We ran r2SCAN meta-GGA on cadmium germanium nitride (CdGeN2) (Pna21) and found that its mean atomic volume is 13.1 Å³ per atom.
We ran r2SCAN meta-GGA on TiVO3 (R3c) and found that its mean atomic volume is 10.2 Å³ per atom.
When La3Au3Bi3As (R3c) is calculated with HSE06 hybrid DFT, the mean atomic volume is 26.7 Å³ per atom.
Experimentally, CuTe (Pmmn) has a volume of 22.45 Å³/atom (diffraction). When vulcanite cupric telluride is calculated with rev-vdW-DF2, the mean atomic volume is 22.7 Å³ per atom.
We ran r2SCAN+rVV10 on LiInSi (P63mc) and found that its mean atomic volume is 19.7 Å³ per atom.
When SrCaAlGeO6 (F-43m) is calculated with r2SCAN+rVV10, the mean atomic volume is 10.6 Å³ per atom.
We ran r2SCAN+rVV10 on Na2MgSi (P63/mmc) and found that its mean atomic volume is 23.3 Å³ per atom.
When As2Cl5 (P-1) is calculated with rev-vdW-DF2, the mean atomic volume is 30.5 Å³ per atom.
When NaInS2 (R-3m) is measured, the volume is 20.76 Å³/atom (diffraction). We ran r2SCAN meta-GGA on NaInS2 (R-3m) and found that its mean atomic volume is 21.0 Å³ per atom.
We ran r2SCAN meta-GGA on vanadium dioxide fluoride (VO2F) (Cc) and found that its mean atomic volume is 12.1 Å³ per atom.
When MgZr4N6 (C2/m) is calculated with DFT (PBEsol), the mean atomic volume is 12.6 Å³ per atom.
When Sc2Si4O11 (C2) is calculated with r2SCAN meta-GGA, the mean atomic volume is 11.4 Å³ per atom.
When YTh2H6 (Cmmm) is calculated with r2SCAN meta-GGA, the mean atomic volume is 13.0 Å³ per atom.
When calcium pyrovanadate (Ca2V2O7) (Ima2) is calculated with r2SCAN meta-GGA, the mean atomic volume is 11.6 Å³ per atom.
When Cu24MgAl7S32 (Cmm2) is calculated with r2SCAN meta-GGA, the mean atomic volume is 18.0 Å³ per atom.
We ran r2SCAN meta-GGA on Li2Cd3GeTe3Se3 (P1) and found that its mean atomic volume is 28.2 Å³ per atom.
We ran r2SCAN meta-GGA on sulvanite-type copper vanadium telluride and found that its mean atomic volume is 25.7 Å³ per atom.
As measured, Zr2N2S (P-3m1) has a volume of 14.43 Å³/atom (diffraction). We ran HSE06 hybrid DFT on α-Zr2N2S and found that its mean atomic volume is 14.4 Å³ per atom.
When ordered Ga0.2Al0.8As (R3m) is calculated with r2SCAN meta-GGA, the mean atomic volume is 22.9 Å³ per atom.
We ran r2SCAN meta-GGA on kesterite Cu2ZnGeS4 (I-4) and found that its mean atomic volume is 18.5 Å³ per atom.
When Ni11Ge2O16 (P-1) is calculated with r2SCAN+U, the mean atomic volume is 9.7 Å³ per atom.
We ran r2SCAN+rVV10 on MgGaSbSe (Pmm2) and found that its mean atomic volume is 27.5 Å³ per atom.
When Ag2InGaTe4 (I-4) is calculated with r2SCAN meta-GGA, the mean atomic volume is 32.4 Å³ per atom.
We ran r2SCAN meta-GGA on LiBa3CeMgCd4As7 (Pm) and found that its mean atomic volume is 27.5 Å³ per atom.
We ran r2SCAN+U on CuAlF5 (C2/c) and found that its mean atomic volume is 11.3 Å³ per atom.
We ran r2SCAN meta-GGA on Cs2RbCa2Mo2O8(AsO4) (C2/c) and found that its mean atomic volume is 18.2 Å³ per atom.
When Mg4PdCu (I422) is calculated with r2SCAN meta-GGA, the mean atomic volume is 18.3 Å³ per atom.
We ran r2SCANh on KHI2 (Pmn21) and found that its mean atomic volume is 38.9 Å³ per atom.
When filled skutterudite PrOs4P12 is calculated with r2SCAN meta-GGA, the mean atomic volume is 15.7 Å³ per atom.
When ordered CuIn0.5Ga0.5S2 (I-42m) is calculated with r2SCAN meta-GGA, the mean atomic volume is 19.8 Å³ per atom.
We ran r2SCAN meta-GGA on ordered Na0.5Li3.5Cu2PbSn (P-42m) and found that its mean atomic volume is 16.4 Å³ per atom.
We ran r2SCAN meta-GGA on NiCuAl3 (P-3m1) and found that its mean atomic volume is 14.0 Å³ per atom.